At the the study of a defect (r2SCAN, against HSE06's band edges, with one trapped carrier's self-interaction removed) level, a zinc atom occupying an indium lattice site (ZnIn) in In₄GeS₄ (space group Pa3̄) shows an E_form (mid-gap Fermi level, growth conditions favoring the defect) of 1.29 eV.

According to r2SCAN+rVV10, Th₃MgBi₅ (space group P6₃/mcm) has a volume per atom of 29.3 Å³ per atom.

According to r2SCAN+rVV10, the (001) surface plane of SrIBr (strontium bromide iodide) (space group Pnma) has an E_vac − E_VBM of 6.63 eV.

According to r2SCAN meta-GGA, Ba₃Sc₂O₆ (space group I4/mmm) has an ionisation energy of a hydrogen-like donor of 136.9 meV, an aB* of a hydrogen-like donor of 3.1 Å and a static permittivity εs in the screened Coulomb potential of a point charge of 18.4.

At the r2SCAN meta-GGA level, La₅Mo₂O₁₂ (space group C2/m) shows an elongation of the Wulff shape of 1.29, a flatness of the equilibrium crystal shape of 1.22, a fraction of the Wulff shape covered by the predominant {hkl} family of 56 %, a Wulff-shape surface energy Σγ_hkl A_hkl/ΣA_hkl of 0.896 J/m2, an E_form (5 nm NP) of -3.146 eV atom⁻¹ and a sphericity of the Wulff shape of 0.88.

At the the study of a defect in DD-RSH-CAM (on r2SCAN+rVV10's structures) level, interstitial H in RbLi2PSe4 (space group I-42m) shows a defect acceptor ionization energy EA − EV from DD-RSH-CAM of 2.33 eV, a deepest defect level from the nearest band edge (DD-RSH-CAM) of 0.87 eV and a DD-RSH-CAM donor level of Hi below the conduction band minimum of 0.87 eV.

According to the study of a defect (r2SCAN+rVV10, against HSE06's band edges), an iron atom occupying a tin lattice site (FeSn) in Cd₂Sn₂SbAs₃ (space group C2) has an E_form (mid-gap Fermi level, growth conditions favoring the defect) of 1.43 eV and a defect formation energy at mid-gap on the lowest-energy site under the most favorable growth conditions of 1.43 eV.

At the HSE06 hybrid DFT level, Ag8Al7BO16 (space group P-3m1) shows a total magnetic moment per atom of 0.00 μ_B/atom.

According to r2SCAN meta-GGA, the (10-1) surface of Ba2Sn3S8 (space group Pc) (remark: perhaps lowered by a distortion) has a surface energy σ of 0.34 J/m2.

According to r2SCAN+rVV10, Pd7MoSe16 (space group R-3) has a total magnetic moment per atom of 0.00 μ_B/atom.

According to r2SCAN meta-GGA, a neutral iron monovacancy (VFe) in gupeiite (triiron silicide) has a M_tot(with vacancy) − M_tot(pristine) of -0.25 Bohr magnetons.

According to r2SCAN meta-GGA, Tl₂PbBi (space group P4/mmm) has a D_calc of 11.00 g/cm³, a signed distance to the hull of all other phases (positive above) of 58 meV per atom, a cohesive energy per atom of 2.30 eV atom⁻¹ and an electronic DOS g(EF) of 0.51 per eV per atom.

According to r2SCAN meta-GGA, the (01-12) surface of PrMg2Ni9 (space group R-3m) has a work function φ of 4.34 eV.

According to r2SCAN meta-GGA, Al7HfTa16O48 (space group Fmmm) has a volume per atom of 10.9 Å³ per atom.

At the r2SCAN+rVV10 level, Sb₂Te₃ (antimony telluride) (space group P3̄m1) shows a D_calc of 6.23 g/cm³, a signed distance to the hull of all other phases (positive above) of -31 meV per atom and a cohesive energy per atom of 2.75 eV atom⁻¹. Experiment gives Sb2Te3 (R-3m) a cohesive energy of 2.53 eV per atom (heats of formation). Experiment gives Sb2Te3 (trigonal, R-3m) a density of 6.47 g/cm³.

According to r2SCAN meta-GGA, the (001) surface of Fe5Al6 (space group Immm) has a work function φ of 4.41 eV.

At the r2SCAN, of the electrons alone, at long wavelengths level, SbB₁₅Se₁₆ (space group Cm) shows a refractive index of 2.815 and a birefringence magnitude of 0.911.

At the r2SCANh level, YCu₁₆In₇Al₈Se₁₆S₁₆ (space group P1) shows a volume per atom of 21.4 Å³ per atom.

At the HSE06 hybrid DFT level, In₃₆RuTe₁₈Se₁₇ (space group P3m1) shows a theoretical bandgap of 0.00 eV.

According to r2SCAN meta-GGA, the (221) surface of Pr2ScSi2 (space group P4/mbm) has a work function φ of 3.15 eV.

According to r2SCAN+rVV10, K₂MgCl₄ (space group I4/mmm) has a G of 13 GPa and a Young's modulus (Y) of 33 GPa.

According to HSEsol, Sc₇In₈AlSe₁₆ (space group C2/m) has a total magnetic moment per atom of 0.00 μ_B/atom.

According to HSE06 hybrid DFT, NaAsS₂ (space group R3̄) has a theoretical bandgap of 3.21 eV. In the lab, NaAsS2 (P21/c) shows a band gap of 2.23 eV.

According to r2SCAN+U, Li₂CuW₂O₈ (101) (space group P1̄) has an adsorption energy of atomic hydrogen on a surface anion of -0.49 eV.

At the r2SCAN meta-GGA level, Co₄AlSi₃ (21̄1̄3) (space group R3) shows a surface energy σ of 2.11 J/m2.

According to HSE06 (on a learned potential's structures, which DFT didn't relax again where its forces were small, with any size correction from that potential's own relaxations, and in HSE06's lattice), monoclinic wolframite scandium niobate (remark: here with no correction for the supercell's size) has an O vacancy migration barrier for 3D diffusion (HSE06) of 1.58 eV.

At the HSE06 hybrid DFT level, CdZn₄Se₄S (space group Imm2) shows a theoretical lowest direct bandgap of 2.36 eV and a theoretical band gap including spin-orbit coupling of 2.24 eV.

According to r2SCAN meta-GGA, Fe₄Co₈Ga₃Si (space group R3̄m) has an E_form of the lowest-energy stoichiometric antisite pair of -0.13 eV.

According to DFT (PBEsol), Au₇Hg (space group Fm3̄m) has an enthalpy of formation of 0.01 eV atom⁻¹.

At the r2SCAN meta-GGA level, cubic Laves phase CaPd₂ (331) shows a work function φ of 3.25 eV.

At the r2SCAN meta-GGA level, Nd₂Pd₅Ge₂ (space group P4/mmm) shows a volume per atom of 18.5 Å³ per atom.

According to r2SCAN meta-GGA, MoMn₈Ni₉Al₁₈ (space group C2/m) has a G of 80 GPa and a Young's modulus (Y) of 200 GPa.